{"compound": "NaBeAsO4", "space_group": "I-4, No. 82", "method": "AFQMC on the volume (with the RPA's size correction)", "AFQMC bulk modulus [GPa]": 68.9, "V_AFQMC [Å^3/atom]": 12.12, "relative AFQMC correction to the equilibrium volume [%]": 0.7}
{"compound": "LiNbO2", "space_group": "P63/mmc", "experiment": "volume = 9.66 Å³/atom (diffraction)", "method": "AFQMC on the volume (with the RPA's size correction and r2SCAN's curve)", "AFQMC bulk modulus [GPa]": 155.4, "V_AFQMC [Å^3/atom]": 9.51}
{"compound": "Al2TeSe2", "space_group": "I41md, No. 109", "method": "AFQMC on the volume (with the RPA's size correction)", "AFQMC bulk modulus [GPa]": 27.2, "V_AFQMC [Å^3/atom]": 28.19, "relative AFQMC correction to the equilibrium volume [%]": -2.6}
{"compound": "TiSn2O6", "space_group": "P42/mnm", "method": "AFQMC on the volume (with the RPA's size correction)", "AFQMC bulk modulus [GPa]": 221.7, "V_AFQMC [Å^3/atom]": 11.44, "relative AFQMC correction to the equilibrium volume [%]": -0.8}